[GGA-PBE] Ga4P2AsSb [#25]: shear modulus (Hill average) = 41.17 GPa, Young's modulus (Hill average) = 101.3 GPa, Poisson's ratio (Hill average) = 0.230, Vickers hardness (empirical estimate) = 6.216 GPa, longitudinal speed of sound in a polycrystal = 4.988 km/s
[PET-OMat-S (machine-learned potential)] strontium hafnium manganese oxide Sr3HfMn2O9 [#99]: shear modulus (Hill average) = 92.28 GPa, Young's modulus (Hill average) = 225.4 GPa, elastic constant C11 = 265.0 GPa, elastic constant C12 = 67.62 GPa, elastic constant C13 = 63.59 GPa, elastic constant C33 = 294.1 GPa
[SevenNet-0 (machine-learned potential)] gold scandium selenide AuScSe2 [#156] (remark: doubtful: it relaxed to a cell whose proportions differ from the given one's by over 8%): shear modulus (Hill average) = 5.51 GPa, Young's modulus (Hill average) = 15.00 GPa, elastic constant C11 = 53.44 GPa, elastic constant C12 = 34.91 GPa, elastic constant C13 = 4.58 GPa, elastic constant C33 = 14.89 GPa
[SevenNet-0 (machine-learned potential)] TiSiC2 [#8]: shear modulus (Hill average) = 60.96 GPa, Young's modulus (Hill average) = 165.4 GPa, Poisson's ratio (Hill average) = 0.356, longitudinal speed of sound in a polycrystal = 8.780 km/s, transverse speed of sound in a polycrystal = 4.146 km/s, elastic Debye temperature = 611.8 K
[GGA-PBE] ordered Sc0.5Al0.5N [#156]: shear modulus (Hill average) = 65.03 GPa, Young's modulus (Hill average) = 171.4 GPa, elastic constant C11 = 261.1 GPa, elastic constant C12 = 113.0 GPa, elastic constant C13 = 120.1 GPa
[MACE-MPA-0 (machine-learned potential)] cubic BaZrO3, Amm2 symmetry before relaxation: shear modulus (Hill average) = 85.48 GPa, Young's modulus (Hill average) = 215.4 GPa, elastic constant C11 = 285.2 GPa, elastic constant C12 = 81.89 GPa, elastic constant C44 = 76.12 GPa, energy relative to the Pm-3m structure = 0.00 meV/atom [experiment: shear modulus 97.2 GPa (polycrystal, 96% dense, 298 K), Young's modulus 240.5 GPa (polycrystal, 96% dense, 298 K)]
[PET-OMat-S (machine-learned potential)] cubic HgTe [#216]: shear modulus (Hill average) = 17.59 GPa, Young's modulus (Hill average) = 45.35 GPa, elastic constant C11 = 50.36 GPa, elastic constant C12 = 28.53 GPa, elastic constant C44 = 24.22 GPa, Poisson's ratio (Hill average) = 0.289 [experiment: shear modulus 14.6 GPa (290 K, Hill average from single-crystal stiffnesses), Young's modulus 39.4 GPa (290 K, Hill average from single-crystal stiffnesses), C11 54.8 GPa (zincblende, 290 K), C12 38.1 GPa (zincblende, 290 K), C44 20.4 GPa (single crystal, 290 K), Poisson's ratio 0.344 (isotropic average of measured elastic constants)]
[MACE-MPA-0 (machine-learned potential)] barium zirconium tin oxide Ba2ZrSnO6 [#123]: shear modulus (Hill average) = 82.24 GPa, Young's modulus (Hill average) = 206.5 GPa, Poisson's ratio (Hill average) = 0.255, longitudinal speed of sound in a polycrystal = 6.250 km/s, transverse speed of sound in a polycrystal = 3.583 km/s, elastic Debye temperature = 480.0 K
[GGA-PBE] InAlAsBi [#25] (remark: doubtful): shear modulus (Hill average) = 23.05 GPa, Young's modulus (Hill average) = 58.90 GPa, Poisson's ratio (Hill average) = 0.277, longitudinal speed of sound in a polycrystal = 3.623 km/s, transverse speed of sound in a polycrystal = 2.011 km/s, elastic Debye temperature = 212.3 K
[PBE+D4] Li2CdSiTe4 [#82]: shear modulus (Hill average) = 13.20 GPa, Young's modulus (Hill average) = 34.79 GPa, elastic constant C11 = 43.44 GPa, elastic constant C12 = 23.20 GPa, elastic constant C13 = 27.51 GPa
[PET-OMat-S (machine-learned potential)] HfTiS4 [Pc]: shear modulus (Hill average) = 40.09 GPa, Young's modulus (Hill average) = 105.1 GPa, Poisson's ratio (Hill average) = 0.311, longitudinal speed of sound in a polycrystal = 5.290 km/s, transverse speed of sound in a polycrystal = 2.769 km/s, elastic Debye temperature = 347.0 K
[SevenNet-l3i5 (machine-learned potential)] hafnium titanium niobium oxide Hf2TiNbO8 [#10]: shear modulus (Hill average) = 81.47 GPa, Young's modulus (Hill average) = 216.7 GPa, Poisson's ratio (Hill average) = 0.330, longitudinal speed of sound in a polycrystal = 6.709 km/s, transverse speed of sound in a polycrystal = 3.378 km/s, elastic Debye temperature = 490.9 K
[PET-MAD-S 1.6 (machine-learned potential)] sodium copper bromide NaCuBr2 [#123]: shear modulus (Hill average) = 13.98 GPa, Young's modulus (Hill average) = 37.11 GPa, elastic constant C11 = 54.22 GPa, elastic constant C12 = 31.36 GPa, elastic constant C13 = 23.44 GPa, elastic constant C33 = 58.32 GPa
[PET-OMat-S+D3(BJ) (machine-learned potential)] ordered W0.25Mo0.75S2 [#25]: shear modulus (Hill average) = 36.81 GPa, Young's modulus (Hill average) = 91.64 GPa, Poisson's ratio (Hill average) = 0.245
[SevenNet-l3i5 (machine-learned potential)] hafnium niobium titanium carbide Hf2Nb2TiC5 [#160]: shear modulus (Hill average) = 168.5 GPa, Young's modulus (Hill average) = 415.6 GPa, elastic constant C11 = 476.0 GPa, elastic constant C12 = 143.5 GPa, elastic constant C13 = 161.4 GPa, elastic constant C33 = 450.4 GPa
[PBE+D3(BJ)] GeS2-II: shear modulus (Hill average) = 16.83 GPa, Young's modulus (Hill average) = 41.25 GPa, elastic constant C11 = 45.62 GPa, elastic constant C12 = 0.72 GPa, elastic constant C13 = 28.27 GPa [experiment: GeS2 (amorphous): shear modulus 8.9 GPa, Young's modulus 20 GPa]
[SevenNet-l3i5+D3(BJ) (machine-learned potential)] ordered Mg0.25Zn0.75Se [#8]: shear modulus (Hill average) = 17.42 GPa, Young's modulus (Hill average) = 47.59 GPa, Poisson's ratio (Hill average) = 0.366, longitudinal speed of sound in a polycrystal = 4.175 km/s, transverse speed of sound in a polycrystal = 1.921 km/s, elastic Debye temperature = 224.7 K
[MACE-MPA-0 (machine-learned potential)] indium scandium oxide InScO3 [#194]: shear modulus (Hill average) = 55.64 GPa, Young's modulus (Hill average) = 147.6 GPa, elastic constant C11 = 229.2 GPa, elastic constant C12 = 144.8 GPa, elastic constant C13 = 81.33 GPa, elastic constant C33 = 212.8 GPa
[GGA-PBE] sodium magnesium arsenide NaMgAs [#194]: shear modulus (Hill average) = 17.31 GPa, Young's modulus (Hill average) = 42.65 GPa, elastic constant C11 = 91.02 GPa, elastic constant C12 = 42.68 GPa, elastic constant C13 = 18.23 GPa
[PET-OMAD-S (machine-learned potential)] InGaBSb3 [P3m1]: shear modulus (Hill average) = 24.79 GPa, Young's modulus (Hill average) = 64.59 GPa, elastic constant C11 = 81.48 GPa, elastic constant C12 = 35.87 GPa, elastic constant C13 = 34.46 GPa, elastic constant C33 = 126.7 GPa
[PET-OMat-S (machine-learned potential)] RbCoF3 [Pm-3m]: shear modulus (Hill average) = 33.63 GPa, Young's modulus (Hill average) = 86.57 GPa [experiment: shear modulus 39.7 GPa (VRH average of elastic constants of Rousseau et al.)]
[r²SCAN] barium tantalum oxide BaTaO3 [#221]: shear modulus (Hill average) = 100.9 GPa, Young's modulus (Hill average) = 258.3 GPa, elastic constant C11 = 375.3 GPa, elastic constant C12 = 105.8 GPa, elastic constant C44 = 83.03 GPa, Poisson's ratio (Hill average) = 0.280
[PET-OMAD-S (machine-learned potential)] scandium titanium nitride Sc3TiN4 [#221]: shear modulus (Hill average) = 185.7 GPa, Young's modulus (Hill average) = 440.7 GPa, elastic constant C11 = 486.3 GPa, elastic constant C12 = 108.0 GPa, elastic constant C44 = 183.5 GPa
[AM05] AuAl5S8 [F-43m]: shear modulus (Hill average) = 35.54 GPa, Young's modulus (Hill average) = 94.39 GPa, elastic constant C11 = 120.6 GPa, elastic constant C12 = 76.91 GPa, elastic constant C44 = 49.24 GPa
[GGA-PBE] zinc-blende Si0.5Ge0.5 [#216]: shear modulus (Hill average) = 55.18 GPa, Young's modulus (Hill average) = 132.8 GPa, energy relative to the wurtzite structure = -13.69 meV/atom, Poisson's ratio (Hill average) = 0.204, Vickers hardness (empirical estimate) = 8.332 GPa
[GGA-PBEsol] cubic perovskite CsCaBr3 [Pm-3m]: shear modulus (Hill average) = 11.87 GPa, Young's modulus (Hill average) = 30.24 GPa, elastic constant C11 = 50.08 GPa, elastic constant C12 = 8.45 GPa, elastic constant C44 = 8.00 GPa
[PET-OMat-S (machine-learned potential)] TiNbAl2 [P4/mmm]: shear modulus (Hill average) = 57.38 GPa, Young's modulus (Hill average) = 149.2 GPa, elastic constant C11 = 246.1 GPa, elastic constant C12 = 46.43 GPa, elastic constant C13 = 94.00 GPa, elastic constant C33 = 162.5 GPa
[PET-OMAD-S (machine-learned potential)] wurtzite InAs [P63mc]: shear modulus (Hill average) = 24.31 GPa, Young's modulus (Hill average) = 63.16 GPa, elastic constant C11 = 86.51 GPa, elastic constant C12 = 39.99 GPa, elastic constant C13 = 29.89 GPa, elastic constant C33 = 98.68 GPa [experiment: InAs (F-43m): Young's modulus 76 GPa (polycrystal); InAs (zincblende, F-43m): shear modulus 31.4 GPa (isotropic polycrystal average)]
[GGA-PBEsol] Sn [Pm-3m]: shear modulus (Hill average) = 13.81 GPa, Young's modulus (Hill average) = 38.25 GPa, elastic constant C11 = 130.3 GPa, elastic constant C12 = 18.20 GPa, elastic constant C44 = 2.34 GPa, Poisson's ratio (Hill average) = 0.385 [experiment: Sn (I41/amd): Poisson's ratio 0.36; Sn (tetragonal, I41/amd): shear modulus 20.4 GPa (polycrystal); Sn (β (tetragonal), I41/amd): Young's modulus 44 GPa]
[MACE-MPA-0 (machine-learned potential)] intermetallic AuLiGa [#216], in the AuZnGa lattice: shear modulus (Hill average) = 4.52 GPa, Young's modulus (Hill average) = 13.16 GPa, elastic constant C11 = 58.06 GPa, elastic constant C12 = 43.35 GPa, elastic constant C44 = 3.23 GPa, Poisson's ratio (Hill average) = 0.455
[GGA-PBE] cadmium sulfide CdS [#186], in the CdSe lattice: shear modulus (Hill average) = 18.01 GPa, Young's modulus (Hill average) = 44.30 GPa, elastic constant C11 = 53.03 GPa, elastic constant C12 = 17.12 GPa, elastic constant C13 = 12.23 GPa [experiment: unstrained CdS (P63mc): C11 90.7 GPa, C13 51 GPa; unstrained CdS (hexagonal, P63mc): shear modulus 15 GPa (293 K, polycrystal average from single-crystal data), Young's modulus 42 GPa (polycrystal, 293 K); unstrained CdS (wurtzite, P63mc): C12 58.1 GPa (300 K)]
[SevenNet-0 (machine-learned potential)] gallium aluminum arsenide Ga2AlAs3 [#20]: shear modulus (Hill average) = 28.73 GPa, Young's modulus (Hill average) = 74.51 GPa, highest zone-centre vibration of the computed cell = 311.9 cm⁻¹, energy relative to the I-4m2 order = -2.568 meV/atom, Poisson's ratio (Hill average) = 0.296, Vickers hardness (empirical estimate) = 4.339 GPa